According to PBE, half-Heusler BiNiY (space group #216) has a density of 8.653 g/cm³, a mean distance to the nearest neighbour of 2.811 Å, a lattice constant a of 6.493 Å and a mean distance from the Y site to its 4 nearest neighbours of 2.811 Å. As measured, it has a = 6.41 Å (half-Heusler (MgAgAs type), single crystal, X-ray diffraction). At the PBEsol level, titanium orthosilicate (space group #164) shows a density of 1.917 g/cm³, a mean distance to the nearest neighbour of 1.688 Å, a lattice constant a of 5.433 Å, a lattice constant c of 9.484 Å and a mean distance from the Ti site to its 4 nearest neighbours of 1.779 Å. At the PBEsol level, L12 FeNi3 (biaxially strained by +1% in the (001) plane) shows a density of 9.010 g/cm³, a mean distance to the nearest neighbour of 2.464 Å, a shortest distance from Ni to its first shell of neighbours of 2.464 Å, a longest distance from Ni to its first shell of neighbours of 2.490 Å and a strain normal to the (001) plane of -1.138 %. According to PBEsol, hexagonal lutetium oxide has a density of 10.57 g/cm³ and a lattice constant a of 3.555 Å. Measurements on Lu2O3 (cubic, Ia-3) find a density of 9.423 g/cm³ (theoretical density). According to r2SCAN, CrN3Nb2 (space group #187) has a density of 7.747 g/cm³, a mean distance to the nearest neighbour of 2.155 Å, a lattice constant a of 2.892 Å, a lattice constant c of 16.57 Å and a mean distance from the Cr site to its 6 nearest neighbours of 2.089 Å. At the PBEsol level, In2B5P7 (space group R3m) shows a density of 4.066 g/cm³, a mean distance to the nearest neighbour of 2.042 Å, a lattice constant a of 3.146 Å, a lattice constant c of 71.53 Å and a mean distance from the B site to its 4 nearest neighbours of 1.936 Å. According to PBEsol, zinc-blende germanium carbide (space group #216) (biaxially strained by -1.5% in the (110) plane) has a density of 6.062 g/cm³, a mean distance to the nearest neighbour of 1.953 Å, a shortest distance from Ge to its first shell of neighbours of 1.953 Å, a longest distance from Ge to its first shell of neighbours of 1.968 Å and a strain normal to the (110) plane of 0.563 %. According to PBEsol, AlBGaSb3 (space group #156) has a density of 5.190 g/cm³, a mean distance to the nearest neighbour of 2.466 Å, a lattice constant a of 4.125 Å, a lattice constant c of 10.26 Å and a mean distance from the B site to its 4 nearest neighbours of 2.426 Å.